DFT results

DFT (r2SCAN) gives AlPdNiIn (F-43m) an electronic density of states near the Fermi level (within about 0.2 eV) of 0.364 states/eV per atom, a mean Fermi velocity ⟨v_F⟩ of 9.077 10⁵ m/s, a direction-averaged Drude plasma frequency of 7.519 eV and a ⟨ρλ⟩ (orientational average) of 8.249 10⁻¹⁶ Ω m².

hybrid DFT (HSE06) predicts that CoNiIr4 intermetallic (P4/mmm) (remark: doubtful; without LO-TO splitting) has a highest-frequency Γ mode without LO–TO splitting of 252 cm⁻¹.

As measured, InP (F-43m) has a volume of 25.41 Å³/atom (diffraction). SCAN+rVV10 gives wurtzite indium phosphide an average volume per atom of 25.3 A^3/atom.

DFT (PBEsol) predicts that Ge6S3Se2Te (C2/m) has a lowest Γ-point phonon frequency excluding acoustic modes (imaginary reported as negative) of -68.89 cm⁻¹.